| Crystal | Symmetry | Functional | Result | experiment |
|---|---|---|---|---|
| bismuth nickelate | R3c, rhombohedral | r2SCAN+U+rVV10 | largest atomic magnetic moment 1.42 μB; magnetisation μ0M 0.20 T; abs(P(EF)) 99 %; energetic preference for ferromagnetism over the lowest-lying alternative ordering 33 meV per magnetic atom | BiNiO3 (P-1): ordered moment = 1.76 μB (for Ni, 5 K, neutron powder diffraction) |
| CoB2O3F2 | Cmc21, orthorhombic | r2SCAN+rVV10 | largest atomic magnetic moment 2.54 μB; magnetisation μ0M 0.00 T; energetic preference for ferromagnetism over the lowest-lying alternative ordering -1 meV per magnetic atom | - |
| K3Mg2PbBi3 | P2/c | r2SCAN+rVV10 | density 5.22 g/cm3; ΔE vs. competing phases 41 meV atom⁻¹; cohesive energy (E_coh) 2.40 eV/atom | - |
| CuMnMoO5 (copper manganese molybdenum oxide) | C2/c, monoclinic | r2SCAN+U | net spin moment 0.00 μB/atom | - |
| K3Sr2Y3Se8 (potassium strontium yttrium selenide) | Pm, monoclinic | r2SCAN+rVV10 | density 4.25 g/cm3; ΔE vs. competing phases 37 meV atom⁻¹; cohesive energy (E_coh) 4.69 eV/atom | - |
| MgMnCl4 (magnesium manganese chloride) | P2/m, monoclinic | r2SCAN+U | net spin moment 0.00 μB/atom | - |
| GeTaS3 | P21/m | r2SCAN+rVV10 | density 5.69 g/cm3; ΔE vs. competing phases 47 meV atom⁻¹; cohesive energy (E_coh) 5.13 eV/atom; electronic DOS g(EF) 0.37 per eV per atom | - |
| ScNbGa intermetallic | I4/mmm, tetragonal | GGA-PBE | net spin moment 0.00 μB/atom | - |